DFT results

ordered Sc2Te1.5Se1.5, 2D sheet | WC | ionization potential (IP): 5.53 eV
Ge2CO6 (C222) | PBEsol | a-axis length: 5.036 Å | unit cell dimension b: 8.509 Å | lattice constant c: 5.497 Å | mass per unit volume: 3.571 g/cm³ | avg. NN distance r_NN: 1.541 Å
MgTe2 (#194) | rSCAN | density of states within about 0.2 eV of the Fermi energy: 0.145 states/eV per atom
FeWSn2 (#4), (010) in-plane biaxial strain of +1.6% | PBEsol | V/N: 17.9 A^3/atom
CuH (P63mc) | vdW-DF | V/N: 8.5 A^3/atom; vs experiment: volume 8.36 Å³/atom (diffraction)
NbW2ZrSe8 (P3m1) | r2SCAN (remark: doubtful: it includes the strain energy of another functional's geometry) | E_f: -0.83 eV atom⁻¹
ordered Zn0.5Cd0.5SnO3 (#8) | PBE | mass per unit volume: 6.002 g/cm³ | avg. NN distance r_NN: 2.053 Å | a-axis length: 11.67 Å | unit cell dimension b: 3.276 Å | lattice constant c: 7.819 Å | ∠(a, c) of the conventional cell: 108.9 deg
NiAg2In (#156) | PBE | calculated VBM–CBM gap: 0.00 eV
ordered Sc0.5In0.5N (#166) | HSE06+SOC | calculated VBM–CBM gap: 3.11 eV
Si3C5 (#215), (001) in-plane biaxial strain of -0.75% | GFN1-xTB (tight binding) | wavenumber of the lowest-lying optical phonon at the Brillouin zone centre (negative if imaginary): 354.4 1/cm
ordered CsSnCl1.5Br1.5 (#115) | r2SCAN (remark: doubtful: it includes the strain energy of another functional's geometry) | E_f: -1.54 eV atom⁻¹
Al2O3 (#160), uniaxially strained by +0.8% along [0001] | PET-MAD-S 1.6+D3(BJ) (machine-learned potential) | energy difference ΔE with respect to the unstrained lattice: 0.669 meV per atom | stress along the uniaxial loading direction (positive for tension): 3.062 GPa
ordered Al0.75In0.25N (#221), uniaxially strained by -1% along [110] | LDA (remark: doubtful) | harmonic average of the effective mass of holes over crystal directions: 0.408 m_0
InGa2Al3P6 (#157) | PET-MAD-S 1.6 (machine-learned potential) (remark: without LO-TO splitting) | highest phonon wavenumber at q = 0 (without LO–TO splitting): 420 1/cm
La2ScGaO6 (Fm-3m) | PBEsol (remark: doubtful) | harmonic average of the effective mass of holes over crystal directions: 0.948 m_0
Ge5SiP6 (#8), uniaxially strained by +2.4% along [100] | PET-OMAD-S+D3(BJ) (machine-learned potential) | energy difference ΔE with respect to the unstrained lattice: 1.550 meV per atom | stress along the uniaxial loading direction (positive for tension): 1.117 GPa